Computed values

| Compound | Symmetry | Case | Functional | Remark | Result | expt. |
|---|---|---|---|---|---|---|
| Ru3Rh2Al5 | P4/mmm | +2% biaxial strain in the (100) plane, other dimensions held | GGA-PBE | doubtful: the k-mesh, or the interpolation on it, may be too coarse | density of states at the Fermi level 0.586 states/eV per atom | - |
| tsumoite (BiTe) | - | - | GFN1-xTB (tight binding) | - | volume 30.9 Å³/atom | volume 33.89 Å³/atom (diffraction) |
| In4Ga2P3As3 | Cm | - | LDA | - | volume 24.3 Å³/atom | - |
| PdCoGe4 | R-3m | 10 GPa | GGA-PBEsol | - | volume 15.1 Å³/atom | - |